{"compound": "HgBaCsSb", "space_group": "F4̄3m", "method": "PET-MAD-S 1.6+D3(BJ) (machine-learned potential)", "volume [Å³/atom]": 39}
{"compound": "Sr2IrPtCN", "space_group": "F222", "method": "DFT (LDA)", "volume [Å³/atom]": 18}
{"compound": "SnCl₃Br", "space_group": "Pmn2₁", "system": "under 4.5 GPa pressure", "method": "HSE06+D3", "volume [Å³/atom]": 26}
{"compound": "wurtzite MgTe", "space_group": "P63mc", "experiment": "volume = 32.42 Å³/atom (diffraction)", "method": "AM05", "volume [Å³/atom]": 34}
{"compound": "Mn₂CaO₅", "space_group": "Pmmn", "method": "PET-OMat-S (machine-learned potential)", "volume [Å³/atom]": 13}
{"compound": "CuLaO₂", "space_group": "P6₃/mmc", "system": "+1% isotropic strain within the (0001) plane", "experiment": "unstrained CuLaO2 (R-3m): volume = 18.10 Å³/atom (diffraction)", "method": "PBEsol+D3(BJ)", "volume [Å³/atom]": 18}
{"compound": "B19 IrW", "space_group": "Pmma", "system": "+0.8% isotropic strain within the (001) plane", "experiment": "unstrained IrW (Pmma): volume = 14.78 Å³/atom (diffraction)", "method": "DFT-HSE06", "volume [Å³/atom]": 15}
{"compound": "V2MoIr", "space_group": "Fm-3m", "method": "DFT-HSE06", "volume [Å³/atom]": 14}
{"compound": "YBa₃", "space_group": "P6̄m2", "method": "DFT (LDA)", "volume [Å³/atom]": 44}
{"compound": "YNi2GeAs", "space_group": "Fmm2", "method": "DFT-PBEsol", "volume [Å³/atom]": 16}
{"compound": "CdSrOSe", "space_group": "P6₃mc", "method": "MS1", "volume [Å³/atom]": 24}
{"compound": "InAuSe₂", "space_group": "R3̄m", "method": "DFT (LDA)", "volume [Å³/atom]": 27}
{"compound": "V₂CP₂", "space_group": "C2/m", "method": "HSE06+D3(BJ)", "volume [Å³/atom]": 11}
{"compound": "GaAuTe₂", "space_group": "P1", "system": "+1% isotropic strain within the (001) plane", "method": "rVV10", "volume [Å³/atom]": 31}
{"compound": "CuIn", "space_group": "Cmcm", "method": "TPSS", "volume [Å³/atom]": 17}
{"compound": "ordered Zn₀.₅Cd₀.₅S₀.₂₅Te₀.₇₅", "space_group": "C2", "method": "MACE-MPA-0 (machine-learned potential)", "volume [Å³/atom]": 30}
{"compound": "tantalum pentoxide", "space_group": "C2/m", "experiment": "Ta2O5 (Pmmm): volume = 12.73 Å³/atom (diffraction)", "method": "r²SCAN+D3(BJ)", "volume [Å³/atom]": 14}
{"compound": "Rb2TlInO4", "space_group": "P2/m", "system": "-2% biaxial strain in the (010) plane", "method": "TM", "volume [Å³/atom]": 16}
{"compound": "tetragonal perovskite lead titanate", "system": "uniaxial strain ∥ [110]: -0.75%", "experiment": "unstrained PbTiO3 (P4mm): volume = 12.63 Å³/atom (diffraction)", "method": "WC", "remark": "doubtful: it relaxed to a cell whose proportions differ from the given one's by over 8%", "volume [Å³/atom]": 12}
{"compound": "B6C", "space_group": "R-3m", "experiment": "B6C (Cmcm): volume = 8.21 Å³/atom (diffraction)", "method": "DFT-PBEsol", "volume [Å³/atom]": 8}
{"compound": "gahnite (zinc aluminate)", "experiment": "volume = 9.46 Å³/atom (diffraction)", "method": "PET-OMAD-S (machine-learned potential)", "volume [Å³/atom]": 9}
{"compound": "Fe₃YLa₂Si₆", "space_group": "C2/m", "method": "DFT-PBEsol", "volume [Å³/atom]": 17}
{"compound": "211 MAX phase AlTi₂C", "method": "DFT (LDA)", "volume [Å³/atom]": 13}
{"compound": "W₃Zr₂N₅", "space_group": "P6̄m2", "method": "PET-MAD-S 1.6 (machine-learned potential)", "volume [Å³/atom]": 11}